Calculated properties

Q: What does PBE+D3(BJ) give for AlCuAsCl (R3m)?
A: The V/N is 17 Å^3/atom.

Measurements on Ca4Sb2O (I4/mmm) find a volume of 25.53 Å³/atom (diffraction).
Q: What does PBE give for anti-Ruddlesden-Popper Ca4Sb2O?
A: The V/N is 26 Å^3/atom.

Task: estimate the PBE result for NiFeZnO4 (Imma) (under biaxial strain of +0.5% in the (100) plane).
Answer: V/N 10 Å^3/atom

Task: estimate the r2SCAN result for CaI2 (Pnnm).
Answer: V/N 42 Å^3/atom

Task: estimate the r2SCAN result for MgCu2-type lanthanum dialuminide (under 4.5 GPa pressure).
Answer: V/N 21 Å^3/atom

Task: estimate the PBEsol result for TaRuC2 (P-6m2) (at 3 GPa).
Answer: V/N 10 Å^3/atom

Experiment gives GaN (P63mc) a volume of 11.52 Å³/atom (diffraction).
Q: What does PBEsol give for wurtzite GaN (P63mc)?
A: The V/N is 11 Å^3/atom.

Task: estimate the LDA result for ordered LiGa0.5Al0.5O2 (C2/m).
Answer: V/N 8 Å^3/atom

Experimentally, unstrained HgTe (F-43m) has a volume of 33.85 Å³/atom (diffraction).
Q: What does PBEsol give for cinnabar mercury(II) telluride (under biaxial strain of -1% in the (0001) plane)?
A: The V/N is 29 Å^3/atom.

Task: estimate the PBE result for Ga2NP (P3m1) (under biaxial strain of +1% in the (0001) plane).
Answer: V/N 16 Å^3/atom

Q: What does PET-MAD-S 1.6 (machine-learned potential) give for ordered InSe0.125S0.125Te0.75 (Cmm2) (under 1 GPa pressure)?
A: The V/N is 30 Å^3/atom.

Q: What does PBEsol give for Al5GaN3P3 (Cm)?
A: The V/N is 15 Å^3/atom.

Task: estimate the EAM (force field) result for WNi (R-3m).
Answer: V/N 14 Å^3/atom

Task: estimate the PBE result for Zn2SnPSb (P4mm).
Answer: V/N 25 Å^3/atom

Q: What does MACE-MPA-0 (machine-learned potential) give for NbTeF2 (P4/mmm) (under biaxial strain of +1.2% in the (001) plane)?
A: The V/N is 23 Å^3/atom.

Task: estimate the r2SCAN result for Ta4NbVN6 (P-6) (at 5 GPa).
Answer: V/N 11 Å^3/atom

As measured, BaSi2 (P-3m1) has a volume of 25.20 Å³/atom (diffraction).
Task: estimate the r2SCAN result for barium silicide (R-3m).
Answer: V/N 26 Å^3/atom

Q: What does PET-MAD-S 1.6 (machine-learned potential) give for Ga3Al2P2As3 (Imm2)?
A: The V/N is 22 Å^3/atom.

Q: What does GFN1-xTB (tight binding) give for Ni3PtSi4 (Pm) (under biaxial strain of +1% in the (001) plane) (remark: doubtful: it relaxed to a cell whose proportions differ from the given one's by over 8%)?
A: The V/N is 15 Å^3/atom.

Task: estimate the revTPSS result for TaAl (Cmmm).
Answer: V/N 16 Å^3/atom

Q: What does PBEsol give for PtPdTe2 (Pmmm) ([001] axis strained uniaxially by +1.5%)?
A: The V/N is 27 Å^3/atom.

Q: What does revPBE give for GaMn3 (Pm-3n) (remark: doubtful)?
A: The V/N is 12 Å^3/atom.

Task: estimate the PBEsol+D3(BJ) result for LiNaSiH6 (F-43m) ([111] axis strained uniaxially by +0.5%).
Answer: V/N 9 Å^3/atom

Q: What does PET-OMat-S+D3(BJ) (machine-learned potential) give for ordered W0.75Mo0.25SSe (Pmm2) (under biaxial strain of +1% in the (010) plane)?
A: The V/N is 19 Å^3/atom.